DFT-PBEsol predicts that MnCoNi10 [C2/m] has a volume per atom of 11 Å^3/atom. r2SCAN+D3(BJ) gives gallium monochloride [Cmcm] (ε = +1.6% along [001], all other strain components zero) (remark: doubtful: it relaxed to a cell whose proportions differ from the given one's by over 8%; without LO-TO splitting) a highest-frequency Γ mode without LO–TO splitting of 321 1/cm. DFT (r2SCAN) gives Cd3Mg3S2Se4 [P3m1] a harmonic mean of the directional hole effective masses of 0.517 mₑ. MACE-MPA-0 (machine-learned potential) predicts that gallium(III) oxide [Pbcn] ([001] axis strained uniaxially by +2%) has an E_strain of 2.850 meV/atom and a uniaxial stress (tension positive) of 4.576 GPa. MACE-MPA-0 (machine-learned potential) gives Zr4NiCu [P4/mmm] a frequency of the lowest Γ-point optical mode (negative values denote imaginary frequencies) of 74.79 1/cm. DFT (LDA) predicts that ZrO2 [P42/nmc] (+1% uniaxial strain along [001]) has a volume per atom of 11 Å^3/atom. In experiments on unstrained ZrO2 (P42/nmc), the volume is 11.13 Å³/atom (diffraction). DFT (r2SCAN) predicts that Al2SnSe [I-42d] has a D_calc of 3.882 g/cc, a mean NN distance of 2.581 Å, a cell length a of 5.968 Å, a c-axis lattice parameter of 12.09 Å and an average nearest-neighbor distance around Sn (CN = 4) of 2.626 Å. DFT-PBEsol gives Rb2CaF4 [I4/mmm] an elastic stiffness c33 of 73.88 GPa, an elastic stiffness c44 of 13.73 GPa, a Poisson's ratio (Voigt–Reuss–Hill average) of 0.291, a longitudinal acoustic velocity (polycrystalline average) of 4.289 km/s, a v_t (polycrystal) of 2.329 km/s and a θ_D from elastic constants of 288.1 K. HSE06+BSE predicts that BaCaF4 [Cmcm] has a lowest direct exciton binding energy of 1.655 eV, an optical gap (lowest bright exciton) of 6.332 eV and a refractive index at λ = 589 nm from the Bethe–Salpeter equation of 1.499. optB86b-vdW gives TaIrCoNi [I-4m2] a magnetic moment per atom of 0.2 μB per atom. DFT (r2SCAN) gives GaAl3N4 [C2/m] (at a pressure of 8 GPa) (remark: without LO-TO splitting) a highest-frequency Γ mode without LO–TO splitting of 778 1/cm. PET-OMat-S (machine-learned potential) predicts that Nb3Mo3CuAl [Pmm2] has a K_0 of 173 GPa. hybrid DFT (HSE06) predicts that AlInGaBSb4 [Pm] has a calculated VBM–CBM gap of 0.3 eV. DFT-PBEsol predicts that FrRb2Ag3Bi2 [R-3m] (remark: doubtful) has an average ε_∞ of 9.598 and a n_avg (long-wavelength limit, mean over directions) of 3.098. PBEsol+SOC gives MnCd3O4 [Pmmm] (remark: not the ground state) a magnetic moment per atom of 0.6 μB per atom. TASK gives Sr3AsBr3 [Pm-3m] a conduction-band effective mass of 0.44 mₑ. DFT (r2SCAN) gives Ti5W3 [Cmmm] a D_calc of 10.15 g/cc, a mean NN distance of 2.712 Å, a cell length a of 6.660 Å, a unit-cell parameter b of 8.820 Å, a c-axis lattice parameter of 4.406 Å and an average Ti-site bond length (first coordination sphere) of 2.875 Å. DFT (r2SCAN) predicts that Ba3CaS4 [P4/mmm] has a D_calc of 3.889 g/cc, a mean NN distance of 3.021 Å, a cell length a of 4.453 Å, a c-axis lattice parameter of 12.49 Å and an average S-site bond length (6 nearest neighbors) of 3.141 Å. hybrid DFT (HSE06) predicts that In3Al2SbSe6 [C2/m] (remark: doubtful: the gap is so narrow that the bands may be inverted) has a harmonic mean of the directional hole effective masses of 0.301 mₑ. PET-OMAD-S (machine-learned potential) gives MgLi4P2 [P42/mnm] an enthalpy of formation of -0.6 eV atom⁻¹. revPBE0+SOC predicts that NaSc2BiO6 [R3] (at a pressure of 8 GPa) has a frequency of the lowest Γ-point optical mode (negative values denote imaginary frequencies) of 158.8 1/cm. MS2 gives NbCo2Sn [Fm-3m] (remark: doubtful: it includes the strain energy of another functional's geometry) an enthalpy of formation of -0.3 eV atom⁻¹. hybrid DFT (HSE06) predicts that TaNbMoP3 [R3] (remark: doubtful: it includes the strain energy of another functional's geometry) has an enthalpy of formation of -1.0 eV atom⁻¹. DFT (LDA) predicts that cubic boron arsenide ([001] axis strained uniaxially by -1.5%) has an E_strain of 2.482 meV/atom and a uniaxial stress (tension positive) of -3.839 GPa.